Simulation summary

Q: What does DFT-r2SCAN give for GaAlAs2 in P3m1, no. 156 (biaxial ε∥ = +1%, (0001) plane) (remark: without LO-TO splitting)?
A: The highest-frequency Γ mode without LO–TO splitting is 356 1/cm.

Q: What does DFT-PBEsol give for wurtzite InP in P63mc (-0.8% uniaxial strain along [11-20]) (remark: without LO-TO splitting)?
A: The highest-frequency Γ mode without LO–TO splitting is 328 1/cm.
In the lab, unstrained InP (zinc blende (B3), F-43m) shows a highest zone-centre phonon of 306.9 cm⁻¹ (confocal micro-Raman).

Task: estimate the DFT-r2SCAN result for Pb6SSe4Te in P3m1 (remark: without LO-TO splitting).
Answer: highest-frequency Γ mode without LO–TO splitting 205 1/cm

Task: estimate the r2SCAN+rVV10 result for Ti2SSe2Te in P3m1, no. 156 (remark: without LO-TO splitting).
Answer: highest-frequency Γ mode without LO–TO splitting 347 1/cm